{"formula": "cubic ScTl3Cl6", "sg": "Fm-3m", "xc": "r2SCAN, averaged at 300 K", "mean hole mass [mₑ]": 0.742}
{"formula": "rhombohedral RbCdN3O6", "sg": "R3", "xc": "GW (G0W0@r2SCAN)", "calculated band gap [eV]": 5.7}
{"formula": "tetragonal InCs2Te2Se2", "sg": "P-4m2", "xc": "r2SCAN+rVV10", "net magnetic moment [μB/atom]": 0.0}
{"formula": "Pd5HgP", "sg": "P4/mmm", "xc": "PBEsol", "phonon-limited resistivity at 300 K [μΩ cm]": 10}
{"formula": "PtHg4", "sg": "Im-3m", "xc": "anisotropic Eliashberg theory in PBEsol", "superconducting temperature by anisotropic Eliashberg theory [K]": 0.0}
{"formula": "monoclinic Sc2SrTe4", "sg": "P2/m", "xc": "r2SCAN+rVV10", "mean electron effective mass [m_e]": 0.48}
{"formula": "monoclinic Cs2GeBrCl3", "sg": "Cm", "xc": "r2SCAN+rVV10", "volume [Å³/atom]": 35}
{"formula": "Sb4AsF15", "sg": "Ama2", "xc": "r2SCAN", "net magnetic moment [μB/atom]": 0.0}
{"formula": "rhombohedral Cd2Ca2N", "sg": "R-3m", "xc": "r2SCAN", "volume [Å³/atom]": 23}
{"formula": "monoclinic Hg7Br4", "sg": "P2/m", "xc": "r2SCAN+D4", "volume [Å³/atom]": 32}
{"formula": "Na2HPO4", "sg": "Pmn21", "xc": "r2SCAN", "hydrostatic piezoelectric coefficient [pC/N]": 3.7, "least principal strain coefficient in a field along the polar axis [pC/N]": -3.6, "largest piezoelectric shear coefficient [pC/N]": 12.9, "largest coupling of a shear thickness vibration [%]": 6.4}
{"formula": "trigonal Cd2BaSb2", "sg": "P-3m1", "xc": "r2SCAN+rVV10", "hole mass in the heaviest direction [mₑ]": 0.46, "holes' distance to the next band at their edge [eV]": 0.00, "electrons' least distance to the next band, among the states near their edge [eV]": 0.76, "holes' least distance to the next band, among the states near their edge [eV]": 0.00, "mean mass of the heavier carrier [mₑ]": 0.29, "contrast between the electrons' and the holes' directions": 5.3}
{"formula": "tetragonal lanthanum niobate (LaNbO4)", "sg": "I41/amd", "xc": "r2SCAN", "volume [Å³/atom]": 16, "experiment": "LaNbO4 (C2/c): volume = 13.85 Å³/atom (diffraction)"}
{"formula": "triclinic NaI3Br3", "sg": "P1", "xc": "r2SCAN", "electronic permittivity by r2SCAN": 5.23}
{"formula": "tetragonal Ag2KSbS4", "sg": "I-42m", "xc": "r2SCAN+rVV10", "volume [Å³/atom]": 25, "experiment": "volume = 25.01 Å³/atom (diffraction)"}
{"formula": "orthorhombic ZrPbS3", "sg": "Pnma", "case": "temperature: 300", "xc": "Boltzmann equation in PET-MAD, on a structure that the potential relaxed and DFT didn't", "mean lattice thermal conductivity at 300 K by the Boltzmann equation in a learned potential [W/(m K)]": 1.16, "lattice thermal conductivity in its best direction at 300 K by the Boltzmann equation in a learned potential [W/(m K)]": 1.20, "lattice thermal conductivity in its worst direction at 300 K by the Boltzmann equation in a learned potential [W/(m K)]": 1.12, "ratio of the best direction's lattice thermal conductivity to the worst's at 300 K by the Boltzmann equation in a learned potential": 1.07, "mean lattice thermal conductivity with one isotope of each element at 300 K by the Boltzmann equation in a learned potential [W/(m K)]": 1.17, "mean width of the phonons, as a share of their frequency, at 300 K by the Boltzmann equation in a learned potential [%]": 6.0}